DFT results

Within MACE-MPA-0 (machine-learned potential), O5TiW (space group Amm2) is found to have a volume of 13.6 Å³ per atom. Within SCAN, CuInO (space group C2/c) (pressure: 10 GPa) (remark: doubtful: the average over energy may be far from the value at the Fermi level itself, and can even change the other way) is found to have a density of states within about 0.4 eV of the Fermi level of 0.171 states/eV per atom. Within PBE, Li8O6W (space group R-3) (+1.5% isotropic strain within the (0001) plane) (remark: doubtful) is found to have a density of states within about 0.4 eV of the Fermi level of 0.457 states/eV per atom. MoN2W (space group P-3m1) (+1.5% uniaxial strain parallel to [0001]) was studied in PBEsol, where its density of states within about 0.2 eV of the Fermi level equals 0.461 states/eV per atom and its mean Fermi velocity equals 7.188 10⁵ m/s. GaIn3P4 (space group Amm2) (-1.5% isotropic strain within the (001) plane) was studied in GLLB-SC, where its hole mass (harmonic mean over directions) equals 0.210 m_e. Within PBEsol, InN4ScY2 (space group I-4m2) (remark: without LO-TO splitting) is found to have a top optical phonon of 478 cm⁻¹. Ge2SbGaTe5 (space group P3m1) (-2.4% biaxial strain in the (0001) plane, other dimensions held) was studied in rev-vdW-DF2, where its theoretical band gap equals 0.00 eV. CdMgS4Zn2 (space group Pm) (-1.5% isotropic strain within the (001) plane) was studied in PBE, where its longest distance from Cd to its first shell of neighbours equals 2.549 Å and its strain normal to the (001) plane equals 1.279 %. CsCl-type DyMg was studied in LDA (VWN), where its density of states within about 0.2 eV of the Fermi level equals 8.600 states/eV per atom, its mean Fermi velocity equals 0.437 10⁵ m/s, its spin polarisation near the Fermi level equals -86.09 % and its largest spin moment on one atom equals 4.681 μB. Experimentally, DyMg (Pm-3m) has an ordered moment of 6 μB (powder, for Dy, neutron diffraction). NiRu3 (space group Pmmm) was studied in PBEsol, where its longest distance from Ni to its first shell of neighbours equals 2.641 Å. Within r2SCAN, BaCaO6TiZr (space group F-43m) (remark: doubtful: it includes the strain energy of another functional's geometry) is found to have an energy of formation of -3.47 eV per atom. CuI (space group R3m) was studied in mBJ, where its theoretical smallest direct gap equals 2.359 eV. Measurements on CuI (zincblende, F-43m) find a band gap of 3.1 eV. Within PET-OMat-S (machine-learned potential), TaNb2CN2 (space group C2) (+3.6% biaxial strain in the (100) plane) is found to have a volume of 11.8 Å³ per atom. Within GFN1-xTB (tight binding), Mo4SSe7 (space group P3m1) (+2% isotropic strain within the (0001) plane) is found to have a hole mass (harmonic mean over directions) of 2.002 m_e. Within PBE, SiSn (space group Pmma) (-0.75% isotropic strain within the (001) plane) is found to have an energy relative to the unstrained cell of 0.966 meV/atom and a mean in-plane stress, positive in tension of -0.707 GPa. Within PBE, Ge2NiRu (space group P4/mmm) (remark: without LO-TO splitting) is found to have a top optical phonon of 245 cm⁻¹.